Simulation summary

| crystal | symmetry | system | method | remark | result | observed |
|---|---|---|---|---|---|---|
| orthorhombic lanthanum diantimonide | Cmce, no. 64 | - | WC | doubtful: it includes the strain energy of another functional's geometry | formation energy per atom -0.9 eV atom⁻¹ | formation enthalpy = -276 kJ/mol (300 K, direct-reaction isoperibol calorimetry) |
| hexagonal MoPBr | P6$_{3}$mc, no. 186 | sheet, layer count 1 | LDA | - | formation energy per atom -0.3 eV atom⁻¹ | - |
| orthorhombic Lu$_{3}$NbO$_{7}$ | Cmcm, no. 63 | - | MACE-MPA-0 (machine-learned potential) | - | V/N 13 Å³ per atom | - |
| hexagonal ordered W$_{0.5}$Mo$_{0.5}$Te$_{2}$ | P$\bar{6}$m2, no. 187 | - | rev-vdW-DF2 | - | VRH shear modulus G 32.12 GPa; VRH-averaged elastic modulus E 76.12 GPa; stiffness matrix element C11 129.8 GPa; stiffness matrix element C12 28.42 GPa | - |
| LaSi2NbO8 | I-4m2 | (100) surface, 10.4 Å film | PBEsol | doubtful: it includes the strain energy of another functional's geometry | surface energy σ 0.5 J/m² | - |
| Au$_{3}$In | - | (100) film, thickness ≈ 7 Å, Co substituted for the outermost Au | PBEsol | - | nearest-neighbor distance averaged over all atoms 2.541 Å; thickness d from the bottommost to the topmost atom 4.747 Å; substituent–host NN distance in the slab 2.630 Å | - |
| cubic TiCo$_{2}$Be | Fm$\bar{3}$m, no. 225 | W incorporated on the Ti sublattice (WTi), 25% W doping | PBEsol | doubtful | electronic density of states near the Fermi level (within about 0.4 eV) 0.508 states/eV per atom | - |
| tetragonal Hf$_{2}$GeSiO$_{8}$ | I$\bar{4}$, no. 82 | neutral O-site vacancy (VO) (next to 1 Ge), simulation box of 24 atoms | PBEsol | - | max. displacement of host atoms 0.346 Å | - |
| monoclinic ordered InSe$_{0.75}$S$_{0.25}$ | C2/m, no. 12 | Pb incorporated on the In sublattice (PbIn) (site 4 of 4), 6.25% Pb doping | PBEsol+D3 | doubtful: the moment doesn't fit the electron count, so bands are partly filled on this k-mesh | cell spin magnetic moment 0.717 Bohr magnetons; largest atomic spin magnetic moment 0.162 Bohr magnetons | - |
| titania-II | Pbcn, no. 60 | (010)-oriented surface, 11.0-Å-thick slab | PBEsol | - | ionization potential 7.2 eV | TiO2 (phase not stated): ionisation energy = 7.3 eV |
| rhombohedral dicalcium nitride | R$\bar{3}$m, no. 166 | - | PBEsol | - | cell parameter a 3.562 Å; length of lattice vector c 19.03 Å; crystal density 2.243 g/cc; nearest-neighbor distance averaged over all atoms 2.405 Å; shortest interatomic contact 2.405 Å | a = 3.62 Å |
| rock-salt TaC | Fm-3m | neutral C interstitial, 32-atom cell, C-rich | PET-OMat-S (machine-learned potential) | - | defect formation enthalpy ΔH$_{f}$ 5.5 eV | - |